First-principles data

HSE06 hybrid DFT predicts that S₄N₂ (space group P4₂nm) has a computed lowest direct bandgap of 2.29 eV. band alignment in G0W0 (on r²SCAN's bands) gives a (001)-oriented Ca(AsF₆)₂ surface (space group P-4m2) an IP (G0W0) of 13.94 eV and a G0W0 electron affinity of 2.77 eV. r²SCAN+rVV10 gives the nitrogen interstitial (Nᵢ) in CuGeAsTe (space group R3m) an E_bind (single N interstitial) of -1.33 eV, an effective volume of one added nitrogen atom of 7.7 Å3 and a difference in total cell magnetic moment (with minus without one interstitial N atom) of 0.00 μB. r2SCAN meta-GGA predicts that a (100)-oriented half-Heusler ZrNiSn surface (space group F-43m) (spin-restricted) has an E_surf of 1.97 J m-2. r2SCAN meta-GGA gives an isolated Br impurity in TaV₂C (space group Cmcm) a heat of solution of bromine on the carbon sublattice of 2.66 eV, a solution energy of Br on the C site at saturation of 4.58 eV and a Br_C defect relaxation volume ΔV_rel of 12.3 Å3. r2SCAN meta-GGA gives Ca₄Co₃O₁₀ (space group P2₁/c) a bulk modulus K of 118 GPa. a learned potential (on structures that it relaxed and DFT didn't) gives Sr₃Mg₄Si₄ (space group Immm) (ion: N, by: interstitial, directions: 1) a nitrogen interstitial migration energy along the most favorable pathway (machine-learning potential) of 1.46 eV. r2SCAN meta-GGA gives Ag₂MgGeTe₄ (space group I-4) a r2SCAN high-frequency relative permittivity of 9.88. optB86b-vdW gives As2SeS2 (space group R-3m) a volume per atom of 21.4 Å³ per atom. r2SCAN meta-GGA predicts that Ca₂GaSnN (space group P2₁/m) has a crystal density of 4.37 g/cc, a formation energy with respect to competing phases of 80 meV per atom, an energy of cohesion of 3.74 eV atom⁻¹ and a density of states at the Fermi energy of 0.21 per eV per atom. r2SCAN meta-GGA gives the (110) surface of LaNiGe2 (space group Cmcm) (no spin) an E_surf of 1.18 J m-2. r2SCAN meta-GGA predicts that Sc7As2Te2 (space group Imm2) has a total magnetic moment per atom of 0.00 μ_B/atom. r2SCAN meta-GGA predicts that Nb₃GaN (space group Cmcm) has a total magnetic moment per atom of 0.00 μ_B/atom. HSE06 hybrid DFT predicts that Mg2GaSbO6 (space group R3) has a computed bandgap of 4.46 eV. r²SCANh predicts that Ag₈Zn₁₆GaAl₇O₃₂ (space group I-42m) has a formation energy of -1.80 eV atom⁻¹. r2SCAN meta-GGA gives a (121)-oriented Ag₂Au₃ surface (space group P4/m) an E_ads(H) from r2SCAN of 0.117 eV, a DFT-r2SCAN CO adsorption energy of -0.36 eV and a r2SCAN adsorption energy of H relative to that of CO of 0.48 eV. r2SCAN meta-GGA predicts that the (110) surface of Zr2Ni6Cu (space group C2/m) (no spin) has an E_surf of 2.33 J m-2. r²SCAN+rVV10 predicts that Sr₄Ta₂O₉ (space group P-3c1) has a crystal density of 6.28 g/cc, a formation energy with respect to competing phases of 51 meV per atom and an energy of cohesion of 6.62 eV atom⁻¹. r2SCAN meta-GGA predicts that the hydrogen interstitial (Hᵢ) in Hf₃ZnN (space group Cmcm) has an E_bind (single H interstitial) of 0.61 eV, an effective volume of one added hydrogen atom of 0.9 Å3 and a difference in total cell magnetic moment (with minus without one interstitial H atom) of 0.00 μB. r2SCAN meta-GGA predicts that Pd2ZrGe (space group P63/mmc) (slab: large) (remark: −1.57 eV and −2.46 eV on other faces) has a DFT-r2SCAN CO adsorption energy of -2.33 eV. r²SCAN+U predicts that Fe₄Ga₂O₉ (space group Cc) has a total magnetic moment per atom of 0.00 μ_B/atom. r2SCAN meta-GGA predicts that a (010)-oriented Rb₈Na₁₆Sb₈Se₃₁S surface (space group Cm) has an E_surf of 0.31 J m-2. r²SCAN+rVV10 gives Te₂SO₇ (space group Pmn2₁) a volume per atom of 14.2 Å³ per atom. Measurements on it find a volume of 14.33 Å³/atom (diffraction). r²SCAN+rVV10 predicts that LaGeS₃ (space group P2₁/c) has a computed bandgap of 2.25 eV.